Ga<sub>2</sub>Sc<sub>4</sub>CN (P-3m1, #164) | optB88-vdW | electronic DOS in a window of about ±0.4 eV centered on the Fermi energy: 0.528 states/eV per atom
La<sub>6</sub>GeTe<sub>3</sub>S<sub>2</sub> (C2/m, #12), Se incorporated on the Te sublattice (Se<sub>Te</sub>) (site 2 of 2), on 1 of 9 sublattice sites | PET-OMAD-S (machine-learned potential) | substitution energy: -0.75 eV
Pt<sub>3</sub>Hf<sub>2</sub>Mg<sub>2</sub> (R3m, #160), Cd incorporated on the Mg sublattice (Cd<sub>Mg</sub>) (13-fold site), on 1 of 8 sublattice sites | HSE06 (remark: doubtful: it includes the strain energy of another functional's geometry) | substitution energy: 0.80 eV
Cd<sub>2</sub>Mg<sub>2</sub>Cs<sub>4</sub>SbAs<sub>3</sub> (Fmm2, #42) | r2SCAN | bulk modulus B<sub>0</sub>: 21 GPa
corundum-type V2O3 (R-3c), (10-11) surface, 7.9 Å film | TM (remark: doubtful: it includes the strain energy of another functional's geometry) | surface energy per unit area: 1.91 J/m²
Sn<sub>3</sub>TiS<sub>6</sub>Se<sub>2</sub> (P-3m1, #164), neutral S interstitial (S<sub>i</sub>), 36 atoms/cell | r2SCAN+D3(BJ) | largest displacement of a host atom: 0.622 angstrom
ZnCd<sub>5</sub>S<sub>6</sub> (Pm, #6), neutral Cd-site vacancy (V<sub>Cd</sub>) (site 5 of 5), 24 atoms/cell | r2SCAN | avg. 1NN radial relaxation around the defect (+ outward, − inward): -0.027 angstrom | largest displacement of a host atom: 0.081 angstrom
SnRh<sub>5</sub> (Cmmm, #65) | SevenNet-l3i5 (machine-learned potential) | polycrystalline shear modulus in the Voigt-Reuss-Hill approximation: 56.21 GPa | VRH Young's modulus: 155.5 GPa | Poisson's ratio from the Hill-averaged bulk and shear moduli: 0.383 | longitudinal sound velocity v<sub>l</sub> (polycrystalline): 5.069 km s⁻¹ | polycrystalline shear wave velocity: 2.207 km s⁻¹ | θ<sub>D</sub> from elastic constants: 299.7 K
AlNb<sub>2</sub>C MAX phase, Au incorporated on the Nb sublattice (Au<sub>Nb</sub>), on 1 of 16 sublattice sites | PBEsol | substitution energy: 3.10 eV
CdAg<sub>2</sub>SiS<sub>4</sub> (100) (I-42m, #121), 13.8-Å-thick slab | HSE06 | theoretical band gap: 1.70 eV; vs measured: bulk CdAg2SiS4 (Pmn21): band gap 2.56 eV (powder, diffuse reflectance)
stannite HgCu<sub>2</sub>GeS<sub>4</sub> (I-42m, #121), P incorporated on the Ge sublattice (P<sub>Ge</sub>), on 1 of 4 sublattice sites | PBEsol | substitution energy: 1.39 eV
Pd<sub>6</sub>Sc<sub>3</sub>InLuY (Imm2, #44) | HSE06 | formation enthalpy: -1.00 eV/atom
ZrFe12 (Immm), neutral N interstitial, 26-atom cell | PBEsol (remark: doubtful: it relaxed to a cell whose proportions differ from the given one's by over 8%) | electronic DOS in a window of about ±0.4 eV centered on the Fermi energy: 1.261 states/eV per atom | electron spin polarization in an energy window around E<sub>F</sub>: 8.24 % | M<sub>tot</sub> per cell: 43.65 Bohr magnetons | highest spin moment of any atom: 2.247 Bohr magnetons
Ga<sub>4</sub>Ni<sub>3</sub>IrY<sub>2</sub> (C222, #21) | PBEsol | electronic DOS in a window of about ±0.4 eV centered on the Fermi energy: 0.609 states/eV per atom
Al<sub>2</sub>Co<sub>2</sub>RhIrMn<sub>2</sub> (P-4m2, #115), Ru incorporated on the Ir sublattice (Ru<sub>Ir</sub>), on 1 of 4 sublattice sites | PET-OMat-S (machine-learned potential) | substitution energy: 0.62 eV
Rb2HOBr (P21/m), (010) surface, 8.8 Å film | PET-OMat-S (machine-learned potential) | surface energy per unit area: 0.19 J/m²